Simulation summary

Crystal	Symmetry	System	Method	Remark	Result	experiment
MgCdSTe	P3m1	uniaxial strain ∥ [0001]: +1%, transverse dimensions constant	PET-OMat-S+D3(BJ) (machine-learned potential)	-	lowest optical phonon frequency at Γ (imaginary shown as negative) 35.17 cm-1	-
Cu2InGaSe2Te2	C2	under biaxial strain of +1.5% in the (001) plane	hybrid DFT (HSE06)	-	mean atomic volume 26.8 Å³/atom	-
Pt3IrSi2	Cm	-	DFT (PBEsol)	doubtful: it relaxed to a cell whose proportions differ from the given one's by over 8%	calculated bandgap energy 0.00 eV	-
YSc5WO12	P1	+2% biaxial strain in the (001) plane, other dimensions held	DD-r2SCANH	-	calculated minimum direct energy gap 5.459 eV	-
LaAgMo2O8	I-4	-	MGGAC	doubtful	hole effective mass (harmonic mean over directions) 5.919 m0	-
Cd2SSe	I41/amd	-	hybrid DFT (HSE06)	-	calculated bandgap energy 0.65 eV	-
Ti4As5	I4/m	-	DFT (r2SCAN)	-	formation enthalpy -0.87 eV atom⁻¹	-
NbPO5	P4/nmm	+0.8% biaxial strain in the (100) plane	DFT (r2SCAN)	-	mean atomic volume 12.3 Å³/atom	unstrained NbPO5 (P4/n): volume 11.97 Å³/atom (diffraction)
Hf2SnC MAX phase	-	-	DFT (PBEsol)	-	lowest optical phonon frequency at Γ (imaginary shown as negative) 53.35 cm-1	-
IrPt2Cu	Pmmm	-	DFT (LDA)	-	mean atomic volume 13.8 Å³/atom	-
Al4SiC4	P63mc	uniaxial strain ε = +1% along [1-100]	hybrid DFT (HSE06)	-	mean atomic volume 11.2 Å³/atom	unstrained Al4SiC4 (P63mc): volume 11.20 Å³/atom (298 K, diffraction)
Zr2Ta2CoIrSi4	C222	-	DFT (PBEsol)	-	formation enthalpy -0.53 eV atom⁻¹	-
Pb3WO6	C2/m	-	DFT (PBEsol)	-	formation enthalpy -1.57 eV atom⁻¹	-
Ti3TaAl4	C2/m	-	PET-OMAD-S (machine-learned potential)	-	G_Hill 68.09 GPa; aggregate Young's modulus Y (VRH) 170.9 GPa; polycrystalline Poisson's ratio ν (Hill average) 0.255; longitudinal sound velocity vl (polycrystalline) 6.050 km s⁻¹; polycrystalline shear wave velocity 3.469 km s⁻¹; ΘD (elastic) 456.6 K	-
FePd2Cu	Fmmm	-	hybrid DFT (HSE06)	-	magnetization M 1.04 Bohr magnetons per atom	-
Cd3STe2	Imm2	-	AM05	without LO-TO splitting	highest Γ-point phonon frequency 277 cm-1	-
Nowotny–Juza LiZnN	-	-	DFT (LDA)	-	calculated bandgap energy 0.76 eV	band gap 1.91 eV (at an unstated temperature)
TaNb2Al	P4/mmm	-	MS0	-	D(E) averaged from about 0.2 eV below to about 0.2 eV above EF 0.632 states/eV per atom	-
SiSTe	R-3m	under biaxial strain of +1.5% in the (0001) plane	rev-vdW-DF2	-	D(E) averaged from about 0.2 eV below to about 0.2 eV above EF 0.367 states/eV per atom; E_strained − E_unstrained 4.661 meV/atom; half-trace of the in-plane stress tensor (compression negative) 2.089 GPa	-
InAlN2	P3m1	uniaxial strain ε = +1.5% along [0001]	LAK	-	electron effective mass 0.19 m0	-
TaSnSe2	P-6m2	-	hybrid DFT (HSE06)	-	D(E) averaged from about 0.2 eV below to about 0.2 eV above EF 0.306 states/eV per atom; mean Fermi velocity ⟨vF⟩ 5.865 10⁵ m/s; G_Hill 26.53 GPa; aggregate Young's modulus Y (VRH) 70.15 GPa; single-crystal elastic constant C11 135.4 GPa; single-crystal elastic constant C12 36.39 GPa	-
Ni6SiGa	P4/mmm	-	TM	-	D(E) averaged from about 0.2 eV below to about 0.2 eV above EF 0.661 states/eV per atom; spin polarisation of the electronic states near the Fermi level -57.42 %; maximum site-projected spin moment 0.222 Bohr magnetons	-
hcp Cd	-	P = 1.5 GPa	hybrid DFT (HSE06)	-	D(E) averaged from about 0.2 eV below to about 0.2 eV above EF 0.185 states/eV per atom; mean Fermi velocity ⟨vF⟩ 16.37 10⁵ m/s	-
W2NbMo5	C2/m	-	DFT (r2SCAN)	-	intrinsic resistivity at 300 K 4.8 μΩ-cm	-
PbHg2ZnTe4	P-4m2	-	hybrid DFT (HSE06)	-	calculated density 6.741 g/cm³; average nearest-neighbor distance 2.827 angstrom; lattice constant a 4.616 angstrom; c-axis lattice parameter 13.69 angstrom; average of the 4 shortest interatomic distances from the Pb site 3.132 angstrom	-
PtAgCu2	I4/mmm	-	DFT (r2SCAN)	-	lattice constant a 4.040 angstrom; c-axis lattice parameter 6.777 angstrom; calculated density 12.91 g/cm³; average nearest-neighbor distance 2.636 angstrom	-
V2Co3Al	P4/mmm	-	HISS	-	magnetization M 0.84 Bohr magnetons per atom	-
Cd2Ge2AsP3	C2	+2% uniaxial strain along [100], other dimensions held	hybrid DFT (HSE06)	-	average nearest-neighbor distance 2.421 angstrom; shortest bond length from As to its first coordination sphere 2.438 angstrom; maximum first-shell bond length around arsenic 2.660 angstrom	-
Ca2Zn2SeS3	C2	-	hybrid DFT (HSE06)	-	electron effective mass 0.25 m0	-
Ba2InAlO5	Imma	-	DFT (PBEsol)	-	ε∞ (isotropic average) 4.153; polarization-averaged long-wavelength refractive index 2.038	-
ScAl2N3	P3m1	P = 16 GPa	DFT (PBEsol)	-	calculated minimum direct energy gap 3.057 eV	-
CTe2	R-3c	-	HSE06+D3(BJ)	-	calculated minimum direct energy gap 1.367 eV	-